| crystal | symmetry | system | measured | functional | remark | result |
|---|---|---|---|---|---|---|
| BeSe | P4/nmm | - | BeSe (zincblende, F-43m): smallest direct gap 5.5 eV (direct gap at zone centre) | HSE06+D3 | - | calculated minimum direct band gap 3.592 eV |
| Cu$_{4}$P | I4/m, No. 87 | - | - | r²SCAN | - | formation energy per atom 0.03 eV atom⁻¹ |
| Ba2AgCuTe2F2 | P-4m2, #115 | pressure: 2 GPa | - | r²SCAN | - | volume per atom 23.2 Å³/atom |
| platinum digermanide | Pnnm, No. 58 | +2% isotropic strain within the (001) plane | - | GGA-PBEsol | - | average DOS within approximately ±0.2 eV of the Fermi level 0.371 states/eV per atom; mean biaxial stress (tension positive) 5.392 GPa |
| Ti$_{4}$P$_{5}$ | I4/m, No. 87 | - | - | GGA-PBEsol | - | volume per atom 16.0 Å³/atom |
| SiSeS | P2/m, No. 10 | - | - | vdW-DF-C09 | - | volume per atom 19.6 Å³/atom |
| Na$_{3}$HgF$_{6}$ | R3, No. 146 | at 16 gigapascals | - | r²SCAN | - | volume per atom 11.1 Å³/atom |
| Mg$_{2}$SeS | P4/mmm, No. 123 | m/n superlattice, m = 3, n = 3 | - | DD-RSH-CAM | - | calculated bandgap 3.35 eV |
| CsTlBa$_{2}$Br$_{6}$ | R3, No. 146 | - | - | SOGGA11-X | - | calculated minimum direct band gap 6.710 eV |
| In$_{2}$Te | Cmcm, No. 63 | +2% biaxial strain parallel to (100), zero out-of-plane strain | - | GGA-PBEsol | - | frequency of the lowest Γ-point optical mode (negative values denote imaginary frequencies) 15.25 1/cm |
| NbTaWMo | Cmm2, No. 35 | - | - | r²SCAN | - | average DOS within approximately ±0.2 eV of the Fermi level 0.687 states/eV per atom; average Fermi velocity 5.849 10⁵ m/s; Drude plasma energy ħω_p averaged over directions 7.276 eV; direction-averaged resistivity scaling figure of merit (ρ$_{0λ}$) 7.311 10⁻¹⁶ Ω m² |
| spinel MgV$_{2}$O$_{4}$ | Fd$\bar{3}$m, No. 227 | +1% isotropic strain within the (001) plane | MgV2O4 (Fd-3m): ordered moment 0.47 μB (for V, the component along c, at a low temperature, by neutron diffraction, on a single crystal) | r2SCAN+D3(BJ)-ATM | not the ground state | average DOS within approximately ±0.4 eV of the Fermi level 0.470 states/eV per atom; spin polarization P close to the Fermi level 99.61 %; maximum local spin moment 1.642 μB; strain-induced change in total energy 0.022 meV/atom; mean biaxial stress (tension positive) -0.209 GPa |